crystal & symmetry & case & theory & volume [A^3/atom] & experiment \\
\hline
AuNa$_{2}$Sb & Cmcm & - & DFT-r2SCAN & 26 & volume = 25.62 Å³/atom (diffraction) \\
Nb$_{3}$Hf$_{2}$Si$_{4}$ & P2$_{1}$/c & - & DFT-r2SCAN & 16 & - \\
Ru2Ir & Cmcm & - & r2SCAN+rVV10 & 14 & - \\
Rh$_{3}$Hf$_{7}$ & P6$_{3}$mc & - & DFT-r2SCAN & 20 & - \\
alpha-plumbic oxide & - & - & r2SCAN+rVV10 & 14 & volume = 13.49 Å³/atom (diffraction) \\
PtCaSi & P2$_{1}$/c & - & DFT-r2SCAN & 20 & - \\
Hf$_{5}$Ge$_{3}$O & P6$_{3}$/mcm & no spin & DFT-r2SCAN & 17 & - \\
ZnCu$_{6}$Si & P$\bar{6}$m2 & - & DFT-r2SCAN & 12 & - \\
LiAcBi & P4/nmm & - & r2SCAN+rVV10 & 30 & - \\
CaGeN$_{2}$ & P2$_{1}$2$_{1}$2$_{1}$ & - & r2SCANh & 13 & - \\
Ca3Ni6SiB2 & R-3m & - & DFT-r2SCAN & 13 & - \\
ZrCd$_{8}$Hg$_{3}$Se$_{12}$ & P1 & - & r2SCAN+rVV10 & 29 & - \\